Task: estimate the DD-r2SCANH result for a neutral Lu-on-Y antisite (site 1 of 2) in La3Y2LuO9 in P3m1 (30-atom cell).
Answer: computed widest band gap in the vicinity of the Fermi level 4.492 eV and computed E_LUMO − E_HOMO 4.492 eV

Q: What does r2SCAN0 give for monoclinic Ca2RuAg3O6 in C2/m (remark: not the ground state)?
A: The computed widest band gap in the vicinity of the Fermi level is 2.694 eV, the computed E_LUMO − E_HOMO is 2.694 eV and the largest atomic spin magnetic moment is 1.987 μB.

Q: What does DFT (LDA) give for wolframite-type GaTaO4 in P2/c?
A: The computed widest band gap in the vicinity of the Fermi level is 3.451 eV and the computed E_LUMO − E_HOMO is 3.451 eV.
Experiment gives it a band gap of 4.61 eV (powder, diffuse reflectance).

Task: estimate the DFT-HSE06 result for a Cl atom occupying a Se lattice site (site 4 of 4) in monoclinic MgZnSSe in Pm (1 of 8 replaced) (remark: doubtful: the run may have ended in a false, metastable or unconverged electronic or spin state).
Answer: computed widest band gap in the vicinity of the Fermi level 1.815 eV, computed E_LUMO − E_HOMO 0.000 eV, net spin magnetic moment per cell 0.500 μB and largest atomic spin magnetic moment 0.102 μB

Task: estimate the DFT-r2SCAN result for rhombohedral Ga7Te10 in R32.
Answer: computed widest band gap in the vicinity of the Fermi level 1.123 eV and computed E_LUMO − E_HOMO 1.123 eV

Q: What does DFT-r2SCAN give for a neutral vacancy on the O sublattice (site 1 of 9) in monoclinic Al2O3 in Pm (supercell of 30 atoms)?
A: The computed widest band gap in the vicinity of the Fermi level is 3.493 eV and the computed E_LUMO − E_HOMO is 3.493 eV.
In experiments on undoped Al2O3 (phase not stated), the band gap is 8.7 eV.

Q: What does DFT-HSE06 give for S substituting for As in In3AlAs4 in I-42m (1 in 16)?
A: The computed widest band gap in the vicinity of the Fermi level is 0.762 eV and the computed E_LUMO − E_HOMO is 0.000 eV.

Task: estimate the HISS result for monoclinic CaSnP2O8 in C2/m.
Answer: computed widest band gap in the vicinity of the Fermi level 6.621 eV and computed E_LUMO − E_HOMO 6.621 eV

Q: What does TASK give for Cd2ZnTe3 in Pm?
A: The computed widest band gap in the vicinity of the Fermi level is 1.995 eV and the computed E_LUMO − E_HOMO is 1.995 eV.

Task: estimate the MN15-L result for a neutral In antisite on the Sc site (site 2 of 2) in trigonal ScInAl2N4 in P3m1 (supercell of 48 atoms).
Answer: computed widest band gap in the vicinity of the Fermi level 1.018 eV and computed E_LUMO − E_HOMO 1.018 eV

Task: estimate the r2SCANh result for monoclinic CaWO4 in C2/c.
Answer: computed widest band gap in the vicinity of the Fermi level 5.337 eV and computed E_LUMO − E_HOMO 5.337 eV

Q: What does PBEsol0 give for a Te atom occupying a Cl lattice site (site 3 of 4) in triclinic SrCl4 in P-1 (1 of 24 replaced) (remark: doubtful)?
A: The computed widest band gap in the vicinity of the Fermi level is 2.233 eV.

Q: What does DFT-HSE06 give for a Cd atom occupying an Al lattice site (site 1 of 3) in rhombohedral InAl3N4 in R3m (1 of 12 replaced)?
A: The computed widest band gap in the vicinity of the Fermi level is 1.839 eV, the computed E_LUMO − E_HOMO is 0.000 eV and the largest atomic spin magnetic moment is 0.222 μB.

Q: What does HSE12 give for a N atom occupying an O lattice site (site 4 of 7) in triclinic Na2ZrGe2O7 in P-1 (1 of 14 replaced)?
A: The computed widest band gap in the vicinity of the Fermi level is 3.564 eV, the computed E_LUMO − E_HOMO is 3.564 eV, the net spin magnetic moment per cell is 1 μB and the largest atomic spin magnetic moment is 0.587 μB.

Task: estimate the DFT-HSE06 result for Fr3IrF6 in Fm-3m.
Answer: computed widest band gap in the vicinity of the Fermi level 3.994 eV and computed E_LUMO − E_HOMO 3.994 eV

Task: estimate the DFT-HSE06 result for cubic Mg3NiO4 in Pm-3m.
Answer: computed widest band gap in the vicinity of the Fermi level 5.093 eV, computed E_LUMO − E_HOMO 5.093 eV and largest atomic spin magnetic moment 1.685 μB